DFT results

| formula | space group | case | experiment | method | remark | ω_max(Γ) [cm^-1] |
|---|---|---|---|---|---|---|
| GeSi3 | P-4m2 | -3% biaxial strain in the (100) plane | Si0.75Ge0.25 (diamond-type random alloy, Fd-3m): highest zone-centre phonon = 502 cm⁻¹ (film, 300 K, Raman scattering) | PBEsol | without LO-TO splitting | 511 |
| WNbC | R3m | - | - | PET-MAD-S 1.6 (machine-learned potential) | without LO-TO splitting | 626 |
| LiGaO2 | P4/mmm | +1.6% uniaxial strain along [001] | - | LDA | without LO-TO splitting | 641 |
| half-Heusler ZrCoBi | - | - | - | MACE-MPA-0 (machine-learned potential) | without LO-TO splitting | 222 |
| CdGeAs4C2 | P-6m2 | - | - | MACE-MPA-0 (machine-learned potential) | without LO-TO splitting | 385 |
| TaTiSi2 | Cmmm | +1.6% biaxial strain in the (010) plane | - | PBE | without LO-TO splitting | 342 |
| CuInSe2 | P-4m2 | +1% uniaxial strain along [001] | unstrained CuInSe2 (I-42d): highest zone-centre phonon = 212 cm⁻¹ (unpolarised far-infrared reflectivity) | PBE | without LO-TO splitting | 196 |
| InSc₂AlN₄ (indium scandium aluminum nitride) | P3m1, No. 156 | - | - | PET-OMAD-S (machine-learned potential) | without LO-TO splitting | 714 |
| Pb₆S₃SeTe₂ | C2/m, No. 12 | - | - | PET-OMAD-S (machine-learned potential) | without LO-TO splitting | 180 |
| Ge3C | P-4m2 | - | - | PET-OMat-S (machine-learned potential) | without LO-TO splitting | 529 |
| HfPtSi (hafnium platinum silicide) | Pnma, No. 62 | +1% biaxial strain in the (001) plane | - | PET-OMat-S+D3(BJ) (machine-learned potential) | without LO-TO splitting | 388 |
| NbMoSSe₃ | P3m1, No. 156 | - | - | GFN1-xTB (tight binding) | without LO-TO splitting | 350 |
| Sr₂CaZr₂O₇ (strontium calcium zirconium oxide) | I4mm, No. 107 | - | - | MACE-MPA-0+D3(BJ) (machine-learned potential) | without LO-TO splitting | 760 |
| SiGe3C4 | P-43m | +3% biaxial strain in the (111) plane, other dimensions held | - | PBEsol | without LO-TO splitting | 733 |
| Zn₄HgTe₅ (zinc mercury telluride) | Imm2, No. 44 | - | - | Stillinger-Weber (force field) | without LO-TO splitting | 275 |
| K₂MgSiO₄ | F4̄3m, No. 216 | - | - | MACE-MPA-0 (machine-learned potential) | without LO-TO splitting | 947 |
| Nb₂CrSi₆ (niobium chromium silicide) | C222, No. 21 | - | - | PBE | without LO-TO splitting | 434 |
| LaTe | Fm-3m | on the lattice of CeTe | - | PBEsol | without LO-TO splitting | 178 |
| HfZrO₄ (hafnium zirconium oxide) | P4̄m2, No. 115 | -1.6% uniaxial strain along [110] | - | PBEsol | without LO-TO splitting | 670 |
| α-TiNBr | - | -4.5% uniaxial strain along [001] | - | PBE+D3(BJ) | without LO-TO splitting | 635 |
| LiSrNb2O6 | Cmmm | - | - | MACE-MPA-0 (machine-learned potential) | without LO-TO splitting | 642 |
| C | - | 2D sheet | - | SCC-DFTB+LJ (tight binding) | without LO-TO splitting | 1778 |
| Ti3TlC | Pm-3m | - | - | optB88-vdW | without LO-TO splitting | 613 |
| Nb₂GeAs | P6₃/mmc, No. 194 | - | - | MACE-MPA-0 (machine-learned potential) | doubtful: it relaxed to a cell whose proportions differ from the given one's by over 8%; without LO-TO splitting | 240 |